cubic As1 Ca1 Na1 (F-43m), on the lattice of NaCaP
functional: r2SCAN
calculated smallest direct gap: 2.281 eV

tetragonal Cu4 Te4 Ti1 (I-42m), at 4 GPa
functional: r2SCAN
lowest optical phonon at the zone centre (negative if imaginary): 61.07 cm⁻¹
mean electronic relative permittivity: 12.54
long-wavelength refractive index (mean over directions): 3.542

ε-Cu3Sn (Pmmn), +1.6% biaxial strain in the (001) plane
functional: HSE06
calculated band gap: 0.0 eV
experiment: unstrained Cu3Sn (phase not stated): band gap = 0 eV (a metal, no gap)

CuAl (Pnma), on the lattice of AuAl
functional: PBEsol
density of states within about 0.2 eV of the Fermi level: 0.323 states/eV per atom

tetragonal ordered Ga0.2Al0.8Sb (I-4m2)
functional: r2SCAN
mean electron effective mass: 0.17 electron masses

cubic Nb3 Rh1 (Pm-3n)
functional: sX-LDA
calculated band gap: 0.0 eV
experiment: band gap = 0 eV (A15, a metal, no gap)

tetragonal Ag1 Ir10 Ni1 (I4/mmm)
functional: r2SCAN
density: 20.41 g/cm³
mean distance to the nearest neighbour: 2.686 Å
lattice constant a: 3.845 Å
lattice constant c: 22.99 Å
mean distance from Ni to its 12 nearest neighbours: 2.733 Å
mean distance from Ag to its 12 nearest neighbours: 2.733 Å

ZrRu6P4 (P-6m2)
functional: r2SCAN
resistivity at 300 K: 60 μΩ cm

monoclinic Cd1 K1 Rb1 Se4 Zn2 (Cm)
functional: DD-RSH-CAM+SOC
calculated smallest direct gap: 2.849 eV

trigonal Al1 As1 Bi1 Ga1 (P3m1), on the lattice of GaAlAsSb
functional: PBEsol
density of states within about 0.2 eV of the Fermi level: 0.054 states/eV per atom

tetragonal Ga1 Mg2 Na1 O4 (I-42m)
functional: PBEsol
volume: 12 Å³ per atom

rhombohedral Bi1 Cl6 In1 Na2 (R3)
functional: PBEsol
remark: doubtful
mean electron effective mass: 1.24 electron masses

Hf2NbC2N (I4mm)
functional: PBEsol
formation energy: -1.2 eV per atom

rhombohedral Au1 Ba2 Cl1 O2 (R-3m), +1% biaxial strain in the (11-20) plane
functional: PBEsol
remark: without LO-TO splitting
highest zone-center phonon frequency: 587 cm⁻¹

cubic Sr2Si, -0.8% biaxial strain in the (001) plane
functional: HSE06
calculated smallest direct gap: 0.720 eV

monoclinic Lu2 O3 (C2/m)
functional: r2SCAN
volume: 13 Å³ per atom
experiment: Lu2 O3 (I213): volume = 14.02 Å³/atom (diffraction)

SiGe (P21), -2% uniaxial strain along [100]
functional: r2SCAN
calculated smallest direct gap: 1.118 eV

trigonal As4 In6 P1 Sb1 (P3m1)
functional: HISS
calculated band gap: 0.4 eV

orthorhombic Br4 Ca2 Cl2 K1 Na1 (Amm2)
functional: DD-r2SCANH
calculated band gap: 7.4 eV

monoclinic Al2 Cu2 Se1 Te3 (C2)
functional: r2SCAN+D3(BJ)-ATM
formation energy: -0.5 eV per atom

orthorhombic Ba2 Cd1 Mg3 Sb4 (C222)
functional: HSE06
bulk modulus: 36 GPa

monoclinic As2 O7 Zn2 (C2/c)
functional: PBEsol
volume: 12 Å³ per atom

cubic ordered Mg0.5Zn0.5La (Fm-3m)
functional: r2SCAN
formation energy: -0.2 eV per atom

LaAuTe2 (C2/m)
functional: MACE-MPA-0 (machine-learned potential)
remark: doubtful: it relaxed to a cell whose proportions differ from the given one's by over 8%
formation energy: -1.0 eV per atom